First-principles data

## Hf2CrN3 (P-3m1, #164), biaxially strained by +1.5% in the (0001) plane
PBE+rVV10L results
net magnetization: 0.29 μB/atom

## ordered Cd0.5Hg0.5S0.5Te0.5 (P3m1, #156), +2.4% strain along [0001], no Poisson relaxation
HSE06 hybrid DFT results
theoretical Eg (direct): 0.263 eV

## ZrTi2PdSi4 (Pmmm, #47)
PET-OMat-S (machine-learned potential) results
volume: 15.5 Å³/atom

## BiGeSbTe4 (I-4m2, #119)
PET-OMAD-S (machine-learned potential) results
volume: 31.6 Å³/atom

## ordered Sn0.125Ge0.625Si0.25 (R3m, #160), biaxially strained by +0.75% in the (0001) plane
r2SCAN meta-GGA results
electronic DOS in a window of about ±0.2 eV centered on the Fermi energy: 0.025 states/eV per atom

## rutile TiO2 (P42/mnm, #136)
GW (G₀W₀@PBEsol) results
theoretical band gap Eg: 3.22 eV
measured: band gap = 3.0 eV (rutile)

## ZrMoCSi (R3m, #160)
DFT (PBEsol) results
volume: 14.2 Å³/atom

## Ge5SiP6, isolated sheet
DFT (PBEsol) results
valence band maximum below the vacuum level: 5.67 eV

## thortveitite-type Mg2As2O7
DFT (PBEsol) results
volume: 11.9 Å³/atom
measured: volume = 11.77 Å³/atom (diffraction)

## PbSnAs2 (R3m, #160)
r²SCAN+D3(BJ) results
crystal density: 5.871 g/cm3
average nearest-neighbor distance: 2.647 Å
lattice parameter a: 4.142 Å
lattice parameter c: 27.16 Å
mean distance between the tin site and the 4 closest atoms: 2.642 Å

## Mn2PtNi (Pmmm, #47), biaxially strained by +0.5% in the (001) plane
DFT-LDA results
remark: doubtful; without LO-TO splitting
highest phonon wavenumber at q = 0 (without LO–TO splitting): 295 cm-1

## rhombohedral GaLaO3 (R-3c, #167), biaxially strained by +1.2% in the (0001) plane
r2SCAN meta-GGA results
remark: without LO-TO splitting
highest phonon wavenumber at q = 0 (without LO–TO splitting): 695 cm-1

## 10H-SiC (P3m1), -1% uniaxial strain along [1-100]
GFN1-xTB (tight binding) results
theoretical Eg (direct): 2.975 eV
measured: unstrained SiC (cubic, F-43m): smallest direct gap = 6.0 eV (300 K)

## hcp Co, biaxially strained by -1.6% in the (0001) plane
MEAM (force field) results
total energy per atom referenced to zero strain: 6.938 meV atom⁻¹
half-trace of the in-plane stress tensor (compression negative): -6.509 GPa

## KSr4Co10As10 (I4/m, #87)
DFT (PBE) results
lattice parameter a: 8.812 Å
lattice parameter c: 11.98 Å

## Sn (Pm-3m)
optB86b-vdW results
volume: 28.7 Å³/atom
measured: Sn (I41/amd): volume = 27.05 Å³/atom (diffraction)